Calculated properties

hexagonal La2O3 (space group P-3m1) by GW (G₀W₀@PBE) → calculated smallest direct gap 5.508 eV [measured: La2O3 (C-form, Ia-3): optical gap 5.6 eV (film, onset of strong absorption, UV absorption edge)]
CsK2ScV2O8 (space group P-3m1), -2% strain applied along the [11-20] axis by PBE → calculated smallest direct gap 3.179 eV
La3Y3TaNbO14 (space group P1), +0.8% biaxial strain in the (001) plane by SCAN → calculated smallest direct gap 3.791 eV
ordered GeS0.125Se0.5Te0.375 (space group Pm), +4.5% [010] uniaxial strain, lateral dimensions fixed by rev-vdW-DF2 → calculated smallest direct gap 0.668 eV
In3SbSe6, sheet by HSE03 → calculated smallest direct gap 1.526 eV
Y2Se2Te (space group I-4m2) by PBE0@PBE → calculated smallest direct gap 2.283 eV
ScYTa2O8 (space group C2) by PBEsol → calculated smallest direct gap 3.873 eV
Al3PAs2 (space group Imm2), -1% strain applied along the [010] axis by HSE06@PBE → calculated smallest direct gap 2.287 eV
BiSeBr (space group Pnma), +0.8% strain applied along the [100] axis by LDA → calculated smallest direct gap 1.494 eV [measured: BiSeBr (Pnma): smallest direct gap 1.54 eV (film, room-temperature photoluminescence peak)]
CuAu-I ordered Ga0.5In0.5As (space group P-4m2), P = 1.5 GPa by r²SCAN+rVV10 → calculated smallest direct gap 0.406 eV [measured: Ga0.5In0.5As (alloy, F-43m): band gap 0.72 eV (polycrystal, 300 K, direct, n = 5e16 to 2.5e18 cm-3, photoconductivity)]
WCrO6 (space group Pm) by PBE → calculated smallest direct gap 2.315 eV
KAgBrI (space group R3m), P = 1.5 GPa by LDA → calculated smallest direct gap 2.366 eV